Computed values

DFT (PBE) predicts that wurtzite BP [P63mc] has a computed E_gap of 0.99 eV. In experiments on BP (F-43m), the band gap is 2.0 eV (300 K).
DFT (PBEsol) gives RbSSeTi [No. 25] (at the lattice parameters of KTiSSe) a total magnetic moment per atom of 0.25 Bohr magnetons per atom.
WC gives B8CrW [No. 12] a DOS near EF (about ±0.2 eV) of 0.116 states/eV per atom.
PET-OMat-S+D3(BJ) (machine-learned potential) gives AlGa5N6 [No. 157] a mean atomic volume of 11.3 A^3/atom.